According to PBE+D3, rock-salt CaO in Fm-3m (remark: doubtful) has a calculated band gap Eg of 3.65 eV. Experiment gives it a band gap of 7.09 eV (rock-salt).
At the GGA-PBE level, SnC in P3m1 shows an electron band mass of 0.07 m_e.
At the PBE+U level, K₂Mn₂Sn₂O₇ in P3̄1m shows a highest spin moment of any atom of 4.610 Bohr magnetons.
At the PBE+D2 level, Co3Pd2Ni3 in Pm shows a magnetic moment of 1.04 Bohr magnetons per atom.
At the r²SCAN level, Li₂Ag in P6/mmm (at the lattice parameters of Li₂Pt) shows an electronic density of states near the Fermi level (within about 0.2 eV) of 0.303 states/eV per atom and a mean magnitude of the group velocity on the Fermi surface of 8.231 10⁵ m/s.
At the PET-MAD-S 1.6 (machine-learned potential) level, an atomically thin sheet of Bi₂Se₃ shows a mean in-plane stiffness (2D Young's modulus) of 52.40 N/m.
At the GGA-PBEsol level, CdCuO₂ in P4̄m2 shows an electronic density of states near the Fermi level (within about 0.2 eV) of 0.246 states/eV per atom and a mean magnitude of the group velocity on the Fermi surface of 4.798 10⁵ m/s.
At the HSEsol level, K2PtC2 in P-3m1 shows a calculated band gap Eg of 1.50 eV.
At the HSE06@PBE level, trigonal GeSb₄Te₇ (remark: doubtful: the step to a band edge, which was taken from another method's bands, may not hold here) shows a calculated band gap Eg of 0.24 eV. In experiments on GeSb4Te7 (amorphous), the optical gap is 0.5 eV (film, optical transmission).
At the r²SCAN level, Pb₃HfZr₂O₉ in P3m1 shows a mean atomic volume of 14.6 Å³/atom.
At the GGA-PBE level, CuP₂ in P2₁/c (+0.75% shear deformation between [010] and [001]) (remark: doubtful) shows an electron band mass of 0.39 m_e.
According to r²SCAN, Ba₃TaRu₂O₉ in P4/mmm (remark: not the ground state) has a formation energy per atom of -2.48 eV atom⁻¹.
According to PW91, Fe₃GaB in Pm3̄m (NSP calculation) (remark: doubtful) has an electronic density of states near the Fermi level (within about 0.4 eV) of 1.590 states/eV per atom.
According to GGA-PBEsol, MgRuO₃ in R3̄ has a calculated density of 5.617 g/cm³, a mean distance to the closest neighbouring atom of 1.986 angstrom, a cell parameter a of 4.948 angstrom, a c of 14.51 angstrom and an average distance from the Ru site to its 6 nearest neighbors of 1.997 angstrom.
At the CHGNet 0.3.0 (machine-learned potential) level, TaVCo₄ in F4̄3m (-3.6% [001] uniaxial strain) shows an E_strain of 5.113 meV per atom and a σ_uniaxial (tensile > 0) of -4.106 GPa.
According to r²SCAN, kyanite (Al2SiO5) in P-1 (+3% uniaxial strain along [001]) has a cell parameter a of 5.529 angstrom, a lattice parameter b of 7.100 angstrom, a c of 8.085 angstrom, a calculated density of 3.612 g/cm³, a mean distance to the closest neighbouring atom of 1.725 angstrom and a shortest bond length from Si to its first coordination sphere of 1.626 angstrom. Experimentally, Al2SiO5 (P-1) has a = 7.12, b = 7.848, c = 5.574 Å (single crystal, single-crystal X-ray diffraction, on the paper's own axes). Experimentally, unstrained Al2SiO5 (kyanite, P-1) has a density of 3.61 g/cm³.
According to DFT-LDA, HgZnS₂ in R3m (ε_biax = +2% in the (0001) plane) has an E_strain of 5.982 meV per atom and an average of the two in-plane principal stresses (tension taken as positive) of 2.184 GPa.
According to GGA-PBEsol, HfPbSiGeO₈ in Imm2 has a reciprocal of the direction-averaged inverse hole effective mass of 1.622 m_e.
At the SevenNet-0+D3(BJ) (machine-learned potential) level, TiSnS4 in P3m1 shows a C44 of 5.70 GPa and a polycrystalline Poisson's ratio ν (Hill average) of 0.304.
At the GGA-PBE level, Mg2TiGeO6 in R3 (+1.6% biaxial strain in the (0001) plane) shows an electron band mass of 1.30 m_e.
According to DFT-LDA, Ti4Co7Ge6 in Im-3m (at 6 GPa) has a calculated band gap Eg of 0.00 eV.
At the GGA-PBEsol level, NbP in P6₃/mmc shows a formation energy per atom of -0.87 eV atom⁻¹.
At the rVV10 level, PbSeO3 in P21/m (-0.8% biaxial strain in the (001) plane) shows a cell parameter a of 4.497 angstrom, a lattice parameter b of 5.566 angstrom, a c of 6.728 angstrom, a calculated density of 6.871 g/cm³, a mean distance to the closest neighbouring atom of 1.903 angstrom and a shortest bond length from Se to its first coordination sphere of 1.728 angstrom. As measured, PbSeO3 (P21/m) has a = 4.544, b = 5.514, c = 6.634 Å (single crystal, single-crystal X-ray diffraction, on the paper's own axes). As measured, unstrained PbSeO3 (monoclinic, P21/m) has a density of 7 g/cm³ (298 K).
At the GGA-PBEsol level, CsRbPb2I6 in P4/mmm shows a mean atomic volume of 48.9 Å³/atom.